Computed values

Within PBEsol, anti-NiAs-type NNb(101̄0) surface (10.3 Å film) (remark: doubtful: it includes the strain energy of another functional's geometry) is found to have a surface energy σ of 2.64 J m⁻².

Within PBEsol, Ge₄SnTe₅ [Cm, #8] is found to have a shortest nearest-neighbor distance of 2.837 Å.

A sheet of alpha-SnSe [Pnma] (1 layer) was studied in r²SCAN, where its valence band maximum below the vacuum level equals 4.60 eV. Experiment gives SnSe (orthorhombic (GeS-type, Pnma)) an ionisation energy of 4.92 eV ((100) face, XPS secondary cut-off).

Within r²SCAN, the I_Te defect (next to 1 Ag, 1 Al and 2 Cd) in AgAlCd₂Te₄ [Pmm2, #25] (1 in 16) is found to have a near-Fermi-level density of states (DOS, window half-width ≈ 0.4 eV) of 0.085 states/eV per atom.

Mo₃Se₈Ta [Cm, #8] was studied in r2SCAN+D3(BJ), where its near-Fermi-level density of states (DOS, window half-width ≈ 0.4 eV) equals 0.315 states/eV per atom.

The (100) surface of CoPdSi2 [P21] (13.9 Å film) was studied in MACE-MPA-0 (machine-learned potential), where its surface energy σ equals 1.10 J m⁻².

ferroelectric NNaO₂ was studied in r²SCAN, where its length of lattice vector a equals 3.457 Å, its lattice parameter b equals 5.383 Å and its c-axis length equals 5.497 Å. As measured, it has a = 3.665, b = 5.358, c = 5.67 Å (diffraction, on the paper's own axes).

Within PBE, the (100) surface of ZrO2 [P42/nmc] (9.0 Å film) is found to have a calculated minimum direct band gap of 3.097 eV. In experiments on ZrO2 (tetragonal, P42/nmc), the smallest direct gap is 5.87 eV (film, nanostructure, 5 nm layers in Al2O3 nanolaminate, Al2O3 absorption subtracted, optical transmission and reflection).

Al₂B₂NP₃ [Imm2, #44] was studied in PBE+D3(BJ) (remark: doubtful: the cell and its end members may not have kept one structure), where its AlBN₂–AlBP₂ mixing energy (Imm2 endmembers as reference) equals 14.54 meV/atom.

Si₄TaW(010) surface [Cmmm, #65] (15.9 Å film) was studied in PBE, where its near-Fermi-level density of states (DOS, window half-width ≈ 0.2 eV) equals 0.357 states/eV per atom.

cubic Ca₂Si was studied in MACE-MPA-0+D3(BJ) (machine-learned potential), where its polycrystalline shear modulus in the Voigt-Reuss-Hill approximation equals 31.33 GPa, its modulus of elasticity (Hill average) equals 77.36 GPa, its single-crystal elastic constant C11 equals 105.9 GPa, its single-crystal elastic constant C12 equals 19.93 GPa, its single-crystal elastic constant C44 equals 25.30 GPa and its Poisson's ratio from the Hill-averaged bulk and shear moduli equals 0.235.

The Ga_As⁰ defect (site 3 of 4) in Al₄As₄GaSb [R3m, #160] (40-atom cell, from the pure elements) was studied in LDA (remark: doubtful: it includes the strain energy of another functional's geometry), where its E_form equals 2.09 eV.

Within PBE, Na₂O₂Pb [P2₁2₁2₁, #19] (remark: doubtful: it includes the strain energy of another functional's geometry) is found to have a heat of formation of -1.27 eV atom⁻¹.

Within PBE, PdSn₄ [Ccce, #68] (remark: doubtful) is found to have a near-Fermi-level density of states (DOS, window half-width ≈ 0.2 eV) of 0.334 states/eV per atom.

Within PBE, Zn4TeO3 [P-43m] is found to have a cell volume per atom of 15.8 Å^3/atom.

A neutral Ru vacancy in B2 TiRu [Pm-3m] (32-atom cell) was studied in PBEsol, where its near-Fermi-level density of states (DOS, window half-width ≈ 0.4 eV) equals 0.386 states/eV per atom.

Within PBEsol, the (100) surface of TiVO4 [P-421m] (4.6 Å film) is found to have a magnetization M of 0.17 μB/atom.

O₈Ti₃Zr(010) surface [Cmmm, #65] (10.0 Å film) was studied in PBE, where its valence band maximum below the vacuum level equals 7.08 eV.

Within optB86b-vdW, the (010) surface of In3PAsSb [Cm] (6.6 Å film) is found to have an EA of 4.56 eV.

FeB-type SiZr(010) surface (3.8 Å film) was studied in PBEsol (remark: doubtful: it includes the strain energy of another functional's geometry), where its surface energy σ equals 2.11 J m⁻².

Al₈CoCu₂Ru [I4/mmm, #139] was studied in PET-OMat-S (machine-learned potential), where its polycrystalline shear modulus in the Voigt-Reuss-Hill approximation equals 30.86 GPa, its modulus of elasticity (Hill average) equals 84.08 GPa, its highest zone-center phonon frequency of the computed cell equals 344.9 cm-1 and its RuCuAl₄–CoCuAl₄ mixing energy (P4/mmm endmembers as reference) equals 3.972 meV/atom.

Within r²SCAN, a neutral Zn vacancy (site 1 of 2) in MgZn2O3 [Cmc21] (24-atom cell, from the pure elements) (remark: doubtful: it includes the strain energy of another functional's geometry) is found to have an E_form of 6.31 eV.

Within PBE0+D3(BJ), a (100) film of SrCaTi2O6 (about 8 Å thick, with Se for the outermost O) is found to have a valence band maximum below the vacuum level of 7.75 eV.

InS₂Tl-II(112̄0) surface [R3̄m, #166] (7.7 Å film) was studied in PET-MAD-S 1.6 (machine-learned potential), where its surface energy σ equals 0.31 J m⁻².

MoSi₆W₂ [Fmmm, #69] was studied in SevenNet-0 (machine-learned potential), where its compression modulus equals 215 GPa.

A nanosheet of 2H-S₂Ta (1 layer) was studied in vdW-DF-C09, where its near-Fermi-level density of states (DOS, window half-width ≈ 0.2 eV) equals 0.757 states/eV per atom.

Within PBE, C₄NbZr₃(112̄0) surface [R3̄m, #166] (4.9 Å film) is found to have a near-Fermi-level density of states (DOS, window half-width ≈ 0.2 eV) of 0.445 states/eV per atom.

Within PBE, GaGeMn(001) surface [P4/nmm, #129] (17.6 Å film) is found to have a near-Fermi-level density of states (DOS, window half-width ≈ 0.2 eV) of 0.501 states/eV per atom, a spin polarization near the Fermi level of -0.97 % and a largest local spin magnetic moment μ_spin of 2.227 μB.

HfN [P6₃/mmc, #194] was studied in SevenNet-l3i5 (machine-learned potential), where its heat of formation equals -1.76 eV atom⁻¹. When HfN (NaCl type, Fm-3m) is measured, the formation enthalpy is -369.4 kJ/mol.

The (10-10) surface of hcp Ru [P63/mmc] (7.0 Å film) was studied in PBE+rVV10L, where its work function equals 4.94 eV. Experimentally, the (10-10) surface of Ru (P63/mmc) has a work function of 4.6 eV (single crystal, (10-10) face, recommended from several methods).

Within LDA, the As_Se defect in Cd₂SeTe [P3m1, #156] (1 in 9) is found to have a calculated energy of the lowest unoccupied state relative to the highest occupied state of 0.000 eV.

BS₄V [I4̄, #82] was studied in PBE (remark: doubtful), where its hole effective mass (harmonic mean over directions) equals 1.236 m_0.